{"compound": "chalcopyrite copper gallium sulfide", "space_group": "I-42d", "method": "DFT-HSE06", "mean atomic volume [Å³ per atom]": 18.9, "lab value": "volume = 18.75 Å³/atom (diffraction)"}
{"compound": "Ca2EuO6W", "space_group": "R3", "method": "DFT-r2SCAN", "ΔEf [eV per atom]": -3.03}
{"compound": "silver nitrite (AgNO2)", "space_group": "Imm2", "method": "DFT-HSE06", "calculated energy band gap [eV]": 2.72}
{"compound": "potassium pyrovanadate (K4V2O7)", "space_group": "C2", "system": "metal: K, role: anode", "method": "DFT-r2SCAN", "mean K half-cell voltage on discharge to 0.05 V [V]": 0.91, "specific capacity for potassium down to 0.05 V [mAh/g]": 89, "volume change on K uptake down to 0.05 V [%]": 14}
{"compound": "W2CrB6", "space_group": "Cmcm", "system": "no spin", "method": "DFT-PBE", "mean atomic volume [Å³ per atom]": 9.2}
{"compound": "Ca2LiSi", "space_group": "P63/mmc", "method": "DFT-r2SCAN", "ΔEf [eV per atom]": -0.30}
{"compound": "MgO4Ti2", "space_group": "P41212", "method": "DFT-r2SCAN", "total magnetic moment per atom [μ_B/atom]": 0.00}
{"compound": "RhRu3Si4Sr2", "space_group": "P-4m2", "method": "DFT-r2SCAN", "mean atomic volume [Å³ per atom]": 18.2}